monoclinic BaMg2Hg3O6 (No. 12) by PBEsol -> theoretical minimum vertical band gap 2.092 eV
monoclinic Ba3In2As2P2 (No. 8), +1.5% (001) biaxial strain, out-of-plane dimension fixed by GW (G0W0@r2SCAN) -> theoretical minimum vertical band gap 1.034 eV
rhombohedral GeSn3S7Se (No. 160), in the HfSn3S7Se lattice by ωB97X -> theoretical minimum vertical band gap 5.943 eV
cubic SrMgYTaO6 (No. 216) by vdW-DF-cx -> theoretical minimum vertical band gap 3.144 eV
monoclinic Rb2LaYO4 (No. 10) by N12-SX -> theoretical minimum vertical band gap 4.629 eV
cubic CaLa2O4 (No. 227) by HSE06 -> theoretical minimum vertical band gap 5.394 eV
orthorhombic YTaN2O (No. 26), at 10 gigapascals by HSE06 -> theoretical minimum vertical band gap 3.193 eV [expt.: YTaN2O (alloy, Pnma) at ambient pressure: band gap = 2.1 eV (diffuse reflectance)]
trigonal BaBe2CdB2O6F2 (No. 147) by HSE06 -> theoretical minimum vertical band gap 6.562 eV
rhombohedral AlCl3 (No. 148) by HSE06 -> theoretical minimum vertical band gap 6.879 eV
Ag2HfSe3 (C2/m), at 3 GPa by HSE06 -> theoretical minimum vertical band gap 1.507 eV
Sb4S3Se3, 2D sheet, both in-plane lattice constants changed by +1% by r2SCAN -> theoretical minimum vertical band gap 1.473 eV
triclinic C4H20B4I2N2O6 (No. 2), at 3 gigapascals by HSE06+D3(BJ) -> theoretical minimum vertical band gap 4.315 eV, Hill-averaged shear modulus G_H 10.10 GPa, Young's modulus (Voigt–Reuss–Hill average) 27.02 GPa, ν_VRH 0.338
SeBr3 (Cm), at 2 GPa by GLLB-SC -> theoretical minimum vertical band gap 2.726 eV
W2Mo2S2Te5Se (Cm) by r2SCAN0 -> theoretical minimum vertical band gap 2.304 eV
triclinic C20H8Br2Mn2O8S2 (No. 2) by rVV10 -> theoretical minimum vertical band gap 1.867 eV
monoclinic BiS2 (No. 12) by LDA -> theoretical minimum vertical band gap 1.152 eV
C6H9N3Se2 (P21) by rVV10 -> theoretical minimum vertical band gap 1.053 eV
tetragonal Li3PSe4 (No. 121) by HSE06 -> theoretical minimum vertical band gap 3.024 eV, directional harmonic mean hole mass ⟨1/m_h*⟩⁻¹ 1.024 m_e
cubic Ca2BiTaO6 (No. 225) by DD-r2SCANH -> theoretical minimum vertical band gap 3.502 eV
tetragonal NaCaIrH6 (No. 129) by HSE06 -> theoretical minimum vertical band gap 4.798 eV
tetragonal Bi2O3 (No. 114) by MN12-L -> theoretical minimum vertical band gap 2.106 eV [expt.: band gap = 2.58 eV (β, tetragonal)]
monoclinic MnPS3 (No. 12) by HSE06 -> theoretical minimum vertical band gap 3.069 eV, largest local magnetic moment (spin contribution) 4.461 μB [expt.: band gap = 3.0 eV, ordered moment = 4.43 μB (monoclinic layered, antiferromagnetic, for Mn, neutron powder diffraction)]
rhombohedral Ge3Si3N8 (No. 146), uniaxially strained by -1.5% along [0001] by HSE06 -> theoretical minimum vertical band gap 4.901 eV, strain energy 3.629 meV per atom, uniaxial stress (+ tensile, − compressive) -7.228 GPa
monoclinic C4H7I2NO2 (No. 9) by HSE06 -> theoretical minimum vertical band gap 3.277 eV